Computed values

Crystal; Symmetry; System; Functional; Remark; Result; lab value
hcp Cu; P63/mmc, no. 194; -; PBE; without LO-TO splitting; highest phonon wavenumber at q = 0 (without LO–TO splitting) 245 cm^-1; -
W2Sn2S5Te3; P3m1; -; LAK; doubtful: it includes the strain energy of another functional's geometry; enthalpy of formation -0.17 eV atom⁻¹; -
C1 Hf1 N1 Zr1; P21/m, no. 11; -; PW91; -; density of states within about 0.4 eV of the Fermi energy 0.242 states/eV per atom; -
ordered In0.25Ga0.375Al0.375N; Pm, no. 6; -; MACE-MPA-0 (machine-learned potential); -; lowest zone-center optical phonon frequency (negative if imaginary) 83.94 cm^-1; -
Bi1 Sb1 Se3; R3m, no. 160; under 8 GPa pressure; r2SCAN; -; "lattice constant a 3.958 Å; c-axis length 26.37 Å; ρ 7.904 g/cm³; mean nearest-neighbour distance 2.795 Å; shortest Se–X distance (X in the first shell) 2.756 Å; longest Se–neighbour distance in the first coordination sphere 2.902 Å"; -
Pb1 Se1; Cmcm, no. 63; uniaxial strain ε = +1.2% along [100]; GFN1-xTB (tight binding); "doubtful: it relaxed to a cell whose proportions differ from the given one's by over 8%; without LO-TO splitting"; highest phonon wavenumber at q = 0 (without LO–TO splitting) 188 cm^-1; -
HfNbNO3; P21; -0.5% biaxial strain in the (001) plane; r2SCAN; -; "longest Nb–neighbour distance in the first coordination sphere 2.217 Å; strain perpendicular to the (001) plane 0.379 %"; -
LaPb2TaO6; C2/m; -1.2% biaxial strain in the (001) plane; MACE-MPA-0 (machine-learned potential); -; "strain energy per atom 2.053 meV atom⁻¹; mean in-plane stress (negative in compression) -1.762 GPa"; -
Si6 Ta2 Ti1; C222, no. 21; uniaxial strain ε = -2% along [010]; PBEsol; -; "longest Ta–neighbour distance in the first coordination sphere 2.758 Å; average transverse strain 0.291 %"; -
TaVS5; Cmmm; -; PET-MAD-S 1.6 (machine-learned potential); -; lowest zone-center optical phonon frequency (negative if imaginary) -208.9 cm^-1; -
ZrGe3O8; C222; -; PBE; -; enthalpy of formation -1.97 eV atom⁻¹; -
C15 NaPt2; -; under 2.5 GPa pressure; PBEsol; doubtful; volume per atom 17.1 A^3/atom; NaPt2 (Fd-3m) at ambient pressure: volume 17.45 Å³/atom (diffraction)